Simulation summary

According to DFT-HSE06, CuAg₂In₂ in P3̄m1, no. 164 has a calculated band gap of 0.0 eV.

According to DFT-HSE06, MgLa₃O in Pmmm, no. 47 has a calculated band gap of 0.0 eV.

According to MS0, cinnabar (HgS) in P3221 (+1.5% shear strain between [1-100] and [11-20]) has an electron effective mass of 0.72 electron masses. Measurements on unstrained HgS (zinc blende, F-43m) find an electron mass of 0.05 m_e.

At the DFT-PBEsol level, In₃Al₃N₂As₄ in P3m1, no. 156 shows a reflectance at 589 nm of 31.72 %, a refractive index at 589 nm of 3.442, an extinction coefficient at 589 nm of 0.659, a refractive index at 193 nm of 1.379 and an extinction coefficient at 193 nm of 2.372.

At the MACE-MPA-0 (machine-learned potential) level, Ba2PdS in R-3m shows an elastic constant C44 of 16.87 GPa, a Poisson's ratio (Hill average) of 0.288, a longitudinal speed of sound in a polycrystal of 3.117 km/s, a transverse speed of sound in a polycrystal of 1.700 km/s and an elastic Debye temperature of 172.9 K.

At the HSE12s level, Ca₃CuN₂O in P4/mmm, no. 123 shows a bulk modulus of 99 GPa.

According to DFT-PBEsol, CuNbO₃ in P2₁/c, no. 14 has a bulk modulus of 191 GPa.

At the rev-vdW-DF2 level, alpha-N in Pa-3 (+0.75% shear strain between [001] and [110]) shows a mean distance to the nearest neighbour of 1.111 Å, a shortest distance from N to its first shell of neighbours of 1.111 Å and a longest distance from N to its first shell of neighbours of 1.111 Å.

According to DFT-PBEsol, CuMg₅ in P4/mmm, no. 123 has a calculated band gap of 0.0 eV.

At the DFT-PBEsol level, Zr₆RuIn₂ in P6̄2m, no. 189 shows a lowest optical phonon at the zone centre (negative if imaginary) of 72.59 cm⁻¹.

At the N12-SX level, Mg₅Pd₄Pt in P4/mmm, no. 123 shows a calculated band gap of 0.0 eV.

According to DFT-PBEsol, Mg2Ga2O5 in P63/mmc (on the lattice of Mg2In2O5) has a calculated band gap of 1.3 eV.

At the PET-OMat-S (machine-learned potential) level, Mn2Ga2Si in P-3m1 (-2% biaxial strain in the (0001) plane) shows an energy relative to the unstrained cell of 8.996 meV/atom and a mean in-plane stress, positive in tension of -5.079 GPa.

According to DFT-r2SCAN, L12 TiPd₃ in Pm3̄m, no. 221 (-3.6% strain along the [111] axis, no transverse cell relaxation) has a density of states within about 0.2 eV of the Fermi level of 0.461 states/eV per atom, a mean Fermi velocity of 2.421 10⁵ m/s, an energy relative to the unstrained cell of 24.15 meV/atom and a uniaxial stress, positive in tension of -14.98 GPa.

According to PET-OMat-S (machine-learned potential), La₄PtPS₂ in P2/m, no. 10 has a volume of 27 Å³ per atom.

According to DFT-HSE06, CdZn4S2Se3 in R3m (-2.4% biaxial strain in the (0001) plane) has a volume of 22 Å³ per atom.

According to MACE-MPA-0 (machine-learned potential), CdSe in Fm-3m (+1.5% uniaxial strain along [001]) has a volume of 24 Å³ per atom. Experimentally, unstrained CdSe (P63mc) has a volume of 28.05 Å³/atom (diffraction).

According to DFT-r2SCAN, Pd₃Fe in P6₃/mmc, no. 194 has a density of 10.80 g/cm³, a mean distance to the nearest neighbour of 2.703 Å, a lattice constant a of 5.498 Å, a lattice constant c of 4.408 Å and a mean distance from the Fe site to its 12 nearest neighbours of 2.726 Å.

At the PET-OMat-S (machine-learned potential) level, KHf₂Cl₆ in P3̄1m, no. 162 shows a lowest optical phonon at the zone centre (negative if imaginary) of -72.58 cm⁻¹.

At the r2SCAN+D4 level, C₂₂H₁₂S₂ in P2₁, no. 4 (6 GPa) shows an electron effective mass of 1.36 electron masses.

At the HSEsol level, ScN in P42/mnm shows an electron effective mass of 0.50 electron masses.

According to DFT-r2SCAN, CaF2-type platinum dialuminide has a density of states within about 0.2 eV of the Fermi level of 0.379 states/eV per atom, a mean Fermi velocity of 10.32 10⁵ m/s, a shear modulus (Hill average) of 44.64 GPa, a Young's modulus (Hill average) of 121.3 GPa, an elastic constant C11 of 192.8 GPa and an elastic constant C12 of 118.3 GPa.

At the optPBE-vdW level, Sc₄RuPd₂Zn in R3̄m, no. 166 shows a density of states within about 0.2 eV of the Fermi level of 0.600 states/eV per atom.

At the BLYP level, Sc₃Au₄ in I4/mmm, no. 139 (remark: doubtful: it includes the strain energy of another functional's geometry) shows a formation energy of -0.7 eV per atom.

At the MACE-MPA-0 (machine-learned potential) level, Zr₃NbMg₂C₂ in P6̄m2, no. 187 shows a formation energy of -0.4 eV per atom.

According to rVV10, C₆H₆IP in P2₁/m, no. 11 has a volume of 13 Å³ per atom.

At the DFT-PBEsol level, MgHgSeTe in P3m1, no. 156 shows a calculated band gap of 0.0 eV.

According to QSGW, GeTiO3 in Pm-3m has an onset of strong absorption (10 per μm) of 4.070 eV, a reflectance at 589 nm of 23.42 %, a refractive index at 589 nm of 2.876, an extinction coefficient at 589 nm of 0.000, a refractive index at 193 nm of 2.397 and an extinction coefficient at 193 nm of 2.439.

According to vdW-DF3-opt1, cubic potassium tantalate has a volume of 13 Å³ per atom. Measurements on it find a volume of 12.69 Å³/atom (298 K, diffraction).

According to DFT-r2SCAN, NaBH4 in Cmcm has a formation energy of -0.4 eV per atom. Experimentally, NaBH4 (I, Fm-3m) has a formation enthalpy of -183.3 kJ/mol.

At the DFT-HSE06 level, MoCoPt₂ in Pmm2, no. 25 (moments alternating up-down-up-down) shows a magnetic moment of 0.0 μB per atom.

According to DFT-PBEsol, MnSb4 in Fmmm has a density of states within about 0.4 eV of the Fermi level of 0.667 states/eV per atom and a largest spin moment on one atom of 2.839 μB.